Computed values

Within PBE, FeCoZnSi [F-43m] is found to have a net magnetic moment μ of 0.92 μ_B/atom.
NbRuS4 [P-6m2] was studied in LDA, where its N(E) within ~0.2 eV of EF equals 0.664 states/eV per atom.
Within PBEsol, zinc-blende ZnS [F-43m] (-0.75% axial strain in the [111] direction) is found to have an E_strained − E_unstrained of 0.465 meV per atom and a tension-positive uniaxial stress of -0.913 GPa.
rock-salt ZnTe [Fm-3m] was studied in r2SCAN, where its N(E) within ~0.2 eV of EF equals 0.420 states/eV per atom and its mean Fermi velocity ⟨vF⟩ equals 6.417 10⁵ m/s.
When unstrained BaTiO3 (Amm2) is measured, the volume is 12.85 Å³/atom (diffraction). BTO [Amm2] ((001)-plane biaxial strain: +1%) was studied in MACE-MPA-0 (machine-learned potential), where its cell volume per atom equals 13.7 A^3/atom.
Pd2PSb2I [P21] was studied in PET-OMat-S (machine-learned potential), where its softest optical mode frequency at q = 0 (negative if unstable) equals 44.27 cm⁻¹.
HgPd2Ti [Fm-3m] was studied in PBEsol, where its cell volume per atom equals 16.0 A^3/atom.
Within r2SCAN, δ′-Al3Li (+1.5% axial strain in the [111] direction) is found to have a cell volume per atom of 16.2 A^3/atom.